Simulation summary

r2SCAN+rVV10 gives the NiAs-type BiPt (20-21) surface in P6_3/mmc a WF of 4.5 eV. r2SCAN+rVV10 predicts that Cs3BiSe4 in P212121 has an equilibrium crystal shape (ECS) elongation of 1.05, a particle flatness (Wulff model) of 1.05, a Wulff area ratio A_{hkl}/A_total for the dominant form of 35 %, an average surface energy γ_avg of the Wulff particle of 0.26 J m-2, an energy of formation of a 5 nm nanocrystal of -0.928 eV atom⁻¹ and a sphericity of the Wulff shape of 0.94. r2SCAN predicts that Zr3Hf2Si3 in P6_3/mcm has a net magnetic moment μ of 0.0 Bohr magnetons per atom. an optimally tuned hybrid (PBE-based, with a spin-orbit correction) gives Ge2SeS3 in P4_2/nmc an offset of the lowest direct gap above the band gap, calculated with the optimally tuned hybrid of 0.00 eV. r2SCAN+U predicts that TaWO5 in C2/c has a largest site-resolved magnetic moment of 0.41 Bohr magnetons, a magnetization of 0.00 T and an energy gain of the FM state over the most stable alternative spin configuration of -6 meV per magnetic atom. r2SCAN predicts that W2BiS4Cl3 in P312 has a ΔE_f of -1.0 eV atom⁻¹. r2SCAN gives Pd5TaHf3 in P4/nmm a bulk elastic modulus of 167 GPa. r2SCAN gives Be3Sb2 in Ia-3 (no spin) an atomic volume of 19 Å³ per atom. r2SCAN predicts that GaIr3Mn2 in P4/mmm has a ΔE_f of -0.4 eV atom⁻¹. r2SCAN gives AlPt2RhFe2 in P2/m a density of 12.67 g/cm3, a signed distance to the hull of all other phases (positive above) of 43 meV per atom, a cohesive energy E_c of 5.53 eV atom⁻¹ and an electronic density of states at the Fermi level N(E_F) of 0.31 per eV per atom. r2SCAN+rVV10 gives HfI2Cl2 in P2/c a bulk elastic modulus of 12 GPa. r2SCAN, against HSE06's band edges predicts that the Ag interstitial in orthorhombic ZnSiN2 has an E_C − E_D of 0.41 eV, an acceptor ionisation energy (E_A − E_V) of 4.44 eV and a deepest defect energy level (above the VBM or below the CBM, whichever is closer) of 0.68 eV. r2SCAN predicts that a neutral O vacancy in AlScDy2O6 in P2_1/c (oxygen-rich environment) has a formation energy of 7.1 eV. In experiments on GaCuO2 (R-3m), the band gap is 2.55 eV (powder, optical absorption). DD-RSH-CAM with spin-orbit coupling gives delafossite GaCuO2 a calculated band gap E_g of 3.2 eV. r2SCAN gives the (102) surface of Ag47BiS24 in Amm2 a surface energy per unit area of 0.4 J m-2. r2SCAN predicts that Pt4CuAl in P2/m has an atomic volume of 14 Å³ per atom. r2SCAN gives Al5NiCo2Fe2 in R-3m a ΔE_f of -0.4 eV atom⁻¹. r2SCAN+rVV10 predicts that Ba4P2S in I-42d has a bulk elastic modulus of 37 GPa. HSE06 predicts that Pb2CaO3 in Pnma has a calculated band gap E_g of 2.7 eV. r2SCAN+rVV10 gives PdGeTe3 in R-3m (no spin) an atomic volume of 26 Å³ per atom. r2SCAN gives the GaCuPd2 (112) surface in I4/mmm a WF of 4.8 eV. r2SCAN predicts that TaZr2Al2N6 in R-3m (without spin polarization) has an atomic volume of 11 Å³ per atom. r2SCAN+rVV10 predicts that B5As3S3 in Cc has an atomic volume of 14 Å³ per atom. r2SCAN predicts that the MgSiO3 (001) surface in Pmma has a VBM depth below vacuum of 8.1 eV.